## Tl2Te [P-3m1], +1.5% biaxial strain in the (0001) plane
r2SCAN results
strain energy: 1.406 meV per atom
mean in-plane stress σ∥ (positive = tensile): 0.413 GPa

## Cd4 Mg1 S1 Te4 [I-4m2]
PBEsol results
average electron effective mass: 0.09 m_e

## Hg1 Se4 Zn3 [Pmm2], Pmm2 order
PBE0 results
computed energy band gap: 2.16 eV

## Ba2FeZnN [P4/mmm]
r2SCAN results
remark: not the ground state; doubtful
density of states within about 0.2 eV of the Fermi energy: 0.680 states/eV per atom
Hill shear modulus: 30.04 GPa
Young's modulus (Voigt–Reuss–Hill average): 76.82 GPa
C11: 101.4 GPa
C12: 17.16 GPa
C13: 21.05 GPa

## TiPt2CoGe2 [P-6m2]
r2SCAN results
density of states within about 0.2 eV of the Fermi energy: 0.599 states/eV per atom
DOS spin polarization near EF: -9.78 %
highest spin moment of any atom: 1.670 μB

## Ag1 Mg1 Rb1 Te2 [I-4m2]
r2SCAN results
C33: 36.34 GPa
C44: 7.72 GPa
Poisson's ratio (Hill): 0.299
polycrystalline longitudinal elastic wave velocity vl: 2.758 km s⁻¹
transverse sound velocity vt of the polycrystalline aggregate: 1.476 km s⁻¹
Debye temperature from elastic constants: 154.2 K

## carbon bisulfide [Pnma]
vdW-DF3-opt2 results
lowest ω_opt(Γ) (< 0 if imaginary): 26.20 cm-1

## Zn2In2GaGe [P1]
PET-MAD-S 1.6 (machine-learned potential) results
remark: doubtful
heat of formation: 0.10 eV per atom

## Ta3ZnN [Cmcm]
SevenNet-l3i5 (machine-learned potential) results
heat of formation: -0.51 eV per atom

## Al3 F4 In1 S4 [P3m1]
r2SCAN+rVV10 results
average electron effective mass: 0.36 m_e

## CsBiSSe [R3m], +0.8% biaxial strain in the (0001) plane
r2SCAN results
computed energy band gap: 1.40 eV

## chalcopyrite magnesium silicon diphosphide, -1.5% uniaxial strain along [110]
GW (G0W0 from r2SCAN) results
computed energy band gap: 2.26 eV
experiment: unstrained MgSiP2 (chalcopyrite, I-42d): band gap 2.34 eV (UV-vis-NIR transmittance)

## Al3 Ni2 Ru4 Ti3 [P3m1]
r2SCAN results
theoretical density: 7.685 g/cm³
average distance from each atom to its closest neighbor: 2.565 angstrom
a: 4.238 angstrom
lattice parameter c: 10.37 angstrom

## Al1 As1 Ga6 Sb6 [R3m], -1% biaxial strain in the (0001) plane
PET-OMAD-S (machine-learned potential) results
strain energy: 1.889 meV per atom
mean in-plane stress σ∥ (positive = tensile): -1.120 GPa

## Bi1 Na2 S2 Sc1 Se2 [P2/m], +0.5% biaxial strain in the (001) plane
LC-ωPBE results
strong-absorption onset (α = 10 μm⁻¹): 7.690 eV
spectral reflectance at 589 nm: 12.60 %
index of refraction at 589 nm: 2.100
absorption index k at 589 nm: 0.000
index of refraction at 193 nm: 2.580
absorption index k at 193 nm: 0.000

## Fe1 Si2 Ti2 [C2/m], -3% biaxial strain in the (001) plane, other dimensions held
r2SCAN results
average distance from each atom to its closest neighbor: 2.327 angstrom
min. Fe–1NN distance: 2.145 angstrom
distance from iron to the furthest atom in its first coordination sphere: 2.282 angstrom

## Co4 Ni1 Pd1 [Cm]
MACE-MPA-0 (machine-learned potential) results
heat of formation: 0.06 eV per atom

## K1 Li1 S2 Zn1 [I-4m2]
LDA results
computed energy band gap: 2.37 eV

## Nb2 Se1 [P4/nmm], +2% biaxial strain in the (001) plane, other dimensions held
GFN1-xTB (tight binding) results
remark: doubtful: it relaxed to a cell whose proportions differ from the given one's by over 8%
computed energy band gap: 0.00 eV

## Ba2 Mg3 O2 Sb2 [I4/mmm]
PET-OMat-S (machine-learned potential) results
lowest ω_opt(Γ) (< 0 if imaginary): 66.01 cm-1

## Al6 Cu3 Pt1 [P3m1]
BEEF-vdW results
density of states within about 0.2 eV of the Fermi energy: 0.304 states/eV per atom

## In2 Mg1 Se2 Te2 [C2]
HSE06 results
computed lowest direct bandgap: 1.890 eV
harmonic average of the effective mass of holes over crystal directions: 0.328 m_e

## Hg1 S2 Te3 Zn4 [Cm]
WC results
average electron effective mass: 0.08 m_e

## La1 O6 Pb2 Ta1 [R-3]
mBJ results
remark: doubtful
average electron effective mass: 0.58 m_e

## Al1 Cu3 Ti1 [R-3m], R-3m order with 57% unlike pairs
r2SCAN results
theoretical density: 6.702 g/cm³
average distance from each atom to its closest neighbor: 2.469 angstrom
a: 4.193 angstrom
lattice parameter c: 25.92 angstrom

## Mg2 O3 S2 Zn3 [P1]
PBEsol results
heat of formation: -1.53 eV per atom

## Mn3 Si1 U2 [P63/mmc]
PBEsol+SOC results
remark: doubtful
magnetic moment per atom: 0.38 μ_B/atom

## B4 Cr1 Mn1 Nb4 [P4/m]
OFR2 results
computed energy band gap: 0.00 eV

## Cu4S3 [I41/amd]
PET-OMat-S (machine-learned potential) results
heat of formation: -0.08 eV per atom

## ZrSe2 [P4/nmm], on the lattice of PuSe2
r2SCAN results
density of states within about 0.2 eV of the Fermi energy: 0.343 states/eV per atom

## In2AlP3 [C2/m], +1.5% biaxial strain in the (001) plane
PBEsol results
density of states within about 0.2 eV of the Fermi energy: 0.319 states/eV per atom
strain energy: 3.047 meV per atom
mean in-plane stress σ∥ (positive = tensile): 1.632 GPa

## As1 B2 Bi1 [R3m]
BEEF-vdW results
average volume per atom: 17.6 Å³/atom